First-principles data

Experimentally, SrRuO3 (Pnma) has an ordered moment of 1.4 μB (for Ru, neutron powder diffraction). DFT (LDA) predicts that cubic monostrontium ruthenate has a density of states within about 0.2 eV of the Fermi level of 0.796 states/eV per atom, a spin polarisation near the Fermi level of 10.31 % and a largest spin moment on one atom of 0.640 μB. DFT-PBE predicts that Ba2TiSnO6 [P4mm] has a volume of 14.0 Å³ per atom. DFT-PBEsol gives trigonal zinc silicon diphosphide (ZnSiP$_{2}$) [P3m1, no. 156] a density of states within about 0.2 eV of the Fermi level of 0.233 states/eV per atom and a mean Fermi velocity of 3.813 10⁵ m/s. DFT (LDA) predicts that TaZr2NbSi4 [Pmmm] has a density of states within about 0.2 eV of the Fermi level of 0.489 states/eV per atom. DFT-PBEsol predicts that monoclinic Hf$_{2}$Ti$_{3}$VN$_{6}$ [Cm, no. 8] has a lattice constant a of 13.30 Å, a lattice constant b of 3.047 Å, a lattice constant c of 6.077 Å, a density of 8.812 g/cm³, a mean distance to the nearest neighbour of 2.085 Å and a β of the conventional cell of 103.4 °. Experiment gives Ge (Fd-3m) a volume of 22.63 Å³/atom (diffraction). DFT (LDA) predicts that germanium-I has a volume of 21.9 Å³ per atom. As measured, unstrained NiSi (Pnma) has a volume of 12.10 Å³/atom (diffraction). DFT-PBEsol gives B31 nickel monosilicide (under biaxial strain of +2.4% in the (001) plane) a volume of 12.1 Å³ per atom. rev-vdW-DF2 gives Ta3NbC4 [Cmmm] (-1% uniaxial strain along [010]) a density of states within about 0.2 eV of the Fermi level of 0.324 states/eV per atom, an energy relative to the unstrained cell of 2.499 meV/atom and a uniaxial stress, positive in tension of -7.707 GPa. DFT-PBE gives a 2D slab of cobaltous chloride (CoCl$_{2}$) (biaxial in-plane strain ε = +3.6%) an ionization potential of 6.48 eV. DFT-r2SCAN predicts that monoclinic Na$_{2}$CoSnO$_{4}$ [C2/m, no. 12] has a lattice constant a of 10.81 Å, a lattice constant b of 3.114 Å, a lattice constant c of 5.461 Å, a density of 5.275 g/cm³, a mean distance to the nearest neighbour of 2.157 Å and a β of the conventional cell of 99.85 °. DFT-PBEsol gives L10 PdPt [P4/mmm] a bulk modulus of 249 GPa. DFT-r2SCAN gives monoclinic chromous fluoride (CrF$_{2}$) [P2$_{1}$/c, no. 14] (uniaxially strained by +1.5% along [100]) a mean electron mass of 2.49 electron masses. PET-OMat-S+D3(BJ) (machine-learned potential) gives monoclinic ordered AlP$_{0.5}$As$_{0.5}$ [Cm, no. 8] an elastic Debye temperature of 442.3 K. As measured, KCoF3 (Pm-3m) has a volume of 13.49 Å³/atom (diffraction). MACE-MPA-0 (machine-learned potential) predicts that tetragonal potassium trifluorocobaltate(II) (KCoF$_{3}$) [P4/mmm, no. 123] has a volume of 14.3 Å³ per atom. DFT-PBEsol predicts that orthorhombic Fe$_{3}$Co$_{5}$ [Pmm2, no. 25] (under biaxial strain of +0.8% in the (010) plane) (remark: doubtful) has a lattice constant a of 2.457 Å, a lattice constant b of 7.829 Å, a lattice constant c of 4.258 Å, a density of 9.369 g/cm³, a mean distance to the nearest neighbour of 2.407 Å and a shortest distance from Co to its first shell of neighbours of 2.397 Å. DFT (LDA) predicts that rhombohedral Cu$_{2}$ZrWO$_{6}$ [R$\bar{3}$, no. 148] (remark: doubtful: it includes the strain energy of another functional's geometry) has an energy of formation of -2.23 eV per atom. DFT-PBEsol gives tetragonal Cs$_{2}$Cu$_{2}$TiSe$_{4}$ [P4$_{2}$/mcm, no. 132] (under biaxial strain of -1% in the (001) plane) an energy relative to the unstrained cell of 1.239 meV/atom and a mean in-plane stress, positive in tension of -0.658 GPa. rev-vdW-DF2 gives tetragonal ordered CdSe$_{0.5}$S$_{0.5}$ [P4/mmm, no. 123] an energy of formation of -0.54 eV per atom. DFT-PBE gives tetragonal ordered Ta$_{0.5}$Nb$_{0.5}$Ru$_{3}$ [P4/mmm, no. 123] a density of states within about 0.2 eV of the Fermi level of 1.131 states/eV per atom. DFT-PBEsol predicts that Fe2Co3Pt3 [P-4m2] (-2.4% uniaxial strain along [001]) has a net moment of 1.49 μB per atom. DFT-PBE predicts that orthorhombic ordered PbSnSTe$_{0.5}$Se$_{0.5}$ [Pmm2, no. 25] has a lattice constant a of 4.282 Å, a lattice constant b of 6.154 Å, a lattice constant c of 18.25 Å, a density of 6.371 g/cm³, a mean distance to the nearest neighbour of 2.898 Å and a shortest distance from Se to its first shell of neighbours of 3.005 Å. DFT-PBEsol predicts that TiZn$_{2}$ Laves phase (under biaxial strain of -3% in the (0001) plane) has an energy relative to the unstrained cell of 24.44 meV/atom and a mean in-plane stress, positive in tension of -9.090 GPa. DFT-PBEsol gives orthorhombic MnCuF$_{4}$ [Cmmm, no. 65] a density of 4.552 g/cm³, a mean distance to the nearest neighbour of 1.978 Å, a lattice constant a of 6.631 Å, a lattice constant b of 6.682 Å, a lattice constant c of 3.202 Å and a mean distance from the Cu site to its 6 nearest neighbours of 2.081 Å. MACE-MPA-0 (machine-learned potential) gives monoclinic Cd$_{2}$SiMoO$_{7}$ [Cm, no. 8] (uniaxially strained by -1% along [010]) a volume of 14.3 Å³ per atom. DFT-PBEsol gives orthorhombic ScTi$_{3}$C$_{4}$ [Cmmm, no. 65] (under biaxial strain of +3% in the (010) plane) a density of states within about 0.2 eV of the Fermi level of 0.275 states/eV per atom, an energy relative to the unstrained cell of 28.38 meV/atom and a mean in-plane stress, positive in tension of 13.82 GPa. GW (G0W0@PBE) gives cubic ordered BaZr$_{0.5}$Ti$_{0.5}$O$_{3}$ [Fm$\bar{3}$m, no. 225] (under biaxial strain of +0.5% in the (001) plane) a theoretical smallest direct gap of 3.746 eV. DFT (LDA) predicts that rhombohedral ordered TiGe$_{0.25}$Si$_{0.75}$ [R3, no. 146] has a volume of 14.8 Å³ per atom. SevenNet-l3i5 (machine-learned potential) gives Zr3Co3GeSi2 [P-6] (remark: without LO-TO splitting) a top optical phonon of 365 cm⁻¹. DFT-PBEsol gives a 2D slab of stannous sulfide (SnS) an electron affinity of 3.21 eV. DFT-r2SCAN predicts that trigonal Ge$_{5}$Si [P$\bar{3}$m1, no. 164] (under biaxial strain of -2% in the (0001) plane) has an energy relative to the unstrained cell of 12.34 meV/atom and a mean in-plane stress, positive in tension of -4.304 GPa. DFT-r2SCAN predicts that orthorhombic SnSi$_{2}$O$_{6}$ [C222, no. 21] has a mean electron mass of 0.62 electron masses. DFT-PBEsol gives monoclinic ordered Sc$_{0.6}$Ga$_{0.4}$N [C2/m, no. 12] (under biaxial strain of -0.75% in the (100) plane) a hole mass (harmonic mean over directions) of 0.435 m_e, an energy relative to the unstrained cell of 1.704 meV/atom and a mean in-plane stress, positive in tension of -3.309 GPa.